Fe2Al3 (P-3m1) by PBEsol (remark: not the ground state) → volume 14 Å³ per atom
Cs2AgBiBr6 (Fm-3m, cubic), biaxially strained by +1.5% in the (001) plane by LAK → volume 38 Å³ per atom
LiNbO2 (P63/mmc) by PBEsol → lattice constant a 2.891 Å, lattice constant c 10.39 Å, density 5.821 g/cm³, mean distance to the nearest neighbour 2.110 Å, mean distance from Nb to its 6 nearest neighbours 2.125 Å [experiment: a = 2.906, c = 10.447 Å (hexagonal, X-ray powder diffraction)]
Ti3C2Ga MAX phase by PET-OMAD-S (machine-learned potential) → bulk modulus 157 GPa
BaMgIn3 (I-4m2, tetragonal) by AM05 → volume 29 Å³ per atom
Cu2GaAlSe3S (P1, triclinic) by PET-OMat-S (machine-learned potential) → bulk modulus 66 GPa
Sr3Ca3SiS8 (R-3m, rhombohedral) by r2SCAN → hole mass (harmonic mean over directions) 0.651 m_e
PbSnSSe (R3m, rhombohedral), P = 3 GPa by r2SCAN → lattice constant a 4.171 Å, lattice constant c 20.42 Å, density 7.075 g/cm³, mean distance to the nearest neighbour 2.912 Å, shortest distance from Pb to its first shell of neighbours 2.950 Å, longest distance from Pb to its first shell of neighbours 3.020 Å
Sc3N (R-3c, rhombohedral) by LDA → volume 17 Å³ per atom
IrRhPt10 (C2/m) by PBEsol → density of states within about 0.4 eV of the Fermi level 1.486 states/eV per atom
La2Ag (I4/mmm) by r2SCAN+D4 → mean Fermi velocity 2.886 10⁵ m/s
Ta2CuAl (I4/mmm) by PBEsol (remark: without LO-TO splitting) → top optical phonon 364 cm⁻¹
SiGe (P3m1), at 3 GPa by Tersoff (force field) → lowest optical phonon at the zone centre (negative if imaginary) 71.84 cm⁻¹
C49 ZrSi2 by r2SCAN+SOC → volume 17 Å³ per atom [experiment: volume = 16.79 Å³/atom (diffraction)]
AgCu2AlS4 (I-42m, tetragonal) by BEEF-vdW → volume 20 Å³ per atom
In6GaP7 (R3m, rhombohedral) by PBEsol → volume 25 Å³ per atom
Sc2Te (P4/nmm, tetragonal) by HSE03 (remark: doubtful: it relaxed to a cell whose proportions differ from the given one's by over 8%) → volume 27 Å³ per atom
CaLaAuCu (P3m1) by r2SCAN → volume 27 Å³ per atom
InPt2Si2 (C2/m, monoclinic) by r2SCAN → mean distance from the In site to its 18 nearest neighbours 3.268 Å
Sr3SSe2 (P-3m1, trigonal), [1-100] axis strained uniaxially by +1% by r2SCAN → lowest optical phonon at the zone centre (negative if imaginary) 78.56 cm⁻¹
TiPdGe (P-62m, hexagonal) by PBEsol → lattice constant a 6.553 Å, lattice constant c 3.687 Å, density 8.244 g/cm³, mean distance to the nearest neighbour 2.549 Å [experiment: a = 6.603, c = 3.7 Å (X-ray diffraction)]
CsKCd2Cl4Br2 (I4/mmm, tetragonal) by GAM (remark: doubtful: the cell and its end members may not have kept one structure) → energy of mixing from CsCdCl2Br and KCdCl2Br in the P4/mmm structure 1.224 meV/atom
Ru2Rh (I4/mmm, tetragonal) by r2SCAN → density of states within about 0.2 eV of the Fermi level 0.942 states/eV per atom, mean Fermi velocity 5.517 10⁵ m/s, Drude plasma energy (mean over directions) 8.684 eV, Drude plasma energy (in the basal plane) 9.221 eV, Drude plasma energy (along c) 7.495 eV, resistivity times mean free path, ρλ (mean over directions) 4.783 10⁻¹⁶ Ω m²
Co2PtNiAlSi (I212121) by r2SCAN → lattice constant a 5.408 Å, lattice constant b 5.476 Å, lattice constant c 10.81 Å, density 8.851 g/cm³, mean distance to the nearest neighbour 2.313 Å, shortest distance from Al to its first shell of neighbours 2.342 Å